When hexagonal Ba<sub>5</sub>Ga<sub>5</sub>Sn intermetallic (P-6m2) (+2.4% biaxial strain in the (0001) plane) is calculated with r²SCAN, the (0001) out-of-plane strain is -1.450 %.
We ran MACE-MPA-0 (machine-learned potential) on Sc3CoCd (P63/mmc) and found that its single-crystal elastic constant C44 is 26.60 GPa, its Poisson's ratio (Voigt–Reuss–Hill average) is 0.283, its aggregate compressional wave velocity V<sub>P</sub> is 4.009 km s⁻¹, its transverse acoustic velocity v<sub>T</sub> in polycrystalline form is 2.205 km s⁻¹ and its Θ<sub>D</sub> (elastic) is 264.8 K.
When Sc2InN (R-3m) (-1% uniaxial strain along [0001]) is calculated with SevenNet-0 (machine-learned potential), the volume is 17.3 Å^3/atom.
When orthorhombic FePd<sub>2</sub> intermetallic (Pnma) is calculated with r2SCAN-L, the calculated energy gap is 0.00 eV.
When cubic HfNi<sub>4</sub>Cd intermetallic (F-43m) is calculated with HSE06 (remark: without LO-TO splitting), the highest phonon wavenumber at q = 0 (without LO–TO splitting) is 353 cm^-1.
When monoclinic Au<sub>2</sub>CuSn<sub>4</sub> intermetallic (C2/m) (+3% biaxial strain in the (010) plane) is calculated with PBEsol, the volume is 22.4 Å^3/atom.
We ran r²SCAN on tetragonal Ag<sub>4</sub>Al<sub>3</sub> intermetallic (I4mm) and found that its lattice constant a is 2.857 angstrom, its unit-cell parameter c is 28.49 angstrom, its mass per unit volume is 7.318 g/cm3, its average nearest-neighbor distance is 2.819 angstrom, its minimum first-shell coordination distance d<sub>min</sub> of Ag is 2.789 angstrom and its largest Ag–ligand distance in the first coordination shell is 2.952 angstrom.
We ran r²SCAN on monoclinic Ta<sub>4</sub>TiFe intermetallic (C2/m) and found that its mass per unit volume is 13.79 g/cm3, its average nearest-neighbor distance is 2.716 angstrom, its lattice constant a is 10.13 angstrom, its b-axis lattice constant is 3.183 angstrom, its unit-cell parameter c is 6.554 angstrom and its β angle of the conventional unit cell is 109.5 °.
When V2RhNi8 (C2/m) is calculated with r²SCAN, the volume is 11.1 Å^3/atom.
We ran r2SCAN+D3(BJ) on triclinic C<sub>9</sub>H<sub>11</sub>NO<sub>3</sub> (P1) and found that its volume is 9.0 Å^3/atom. Experiment gives it a volume of 9.32 Å³/atom (173 K, diffraction).
We ran MACE-MPA-0 (machine-learned potential) on cubic strontium vanadium sulfide (SrVS<sub>3</sub>) (Pm-3m) (on the lattice of SrSiS3) and found that its Hill-averaged shear modulus G<sub>H</sub> is 16.02 GPa, its isotropic Young's modulus in the Voigt–Reuss–Hill (VRH) scheme is 44.44 GPa, its single-crystal elastic constant C11 is 84.76 GPa, its single-crystal elastic constant C12 is 56.30 GPa, its single-crystal elastic constant C44 is 17.33 GPa and its Poisson's ratio (Voigt–Reuss–Hill average) is 0.387.
When CrPt2Al (P4/mmm) is calculated with PET-OMat-S (machine-learned potential), the Θ<sub>D</sub> (elastic) is 329.0 K.
When tetragonal CuAlSiTe<sub>4</sub> (I-4) (-2% biaxial strain in the (001) plane) is calculated with PET-OMAD-S (machine-learned potential), the strain energy is 2.868 meV atom⁻¹ and the mean in-plane stress (negative in compression) is -0.820 GPa.
We ran r²SCAN on monoclinic Pb<sub>3</sub>GeO<sub>8</sub> (P2) (-3% biaxial strain in the (001) plane) (remark: doubtful) and found that its strain energy is 17.89 meV atom⁻¹.
When TiNb2Ru4Al (R3m) (R3m order with 25% unlike pairs) is calculated with r²SCAN, the volume is 14.8 Å^3/atom.
When tetragonal KLaZrSnO<sub>6</sub> (P-42<sub>1</sub>m) is calculated with PBEsol, the volume is 13.5 Å^3/atom.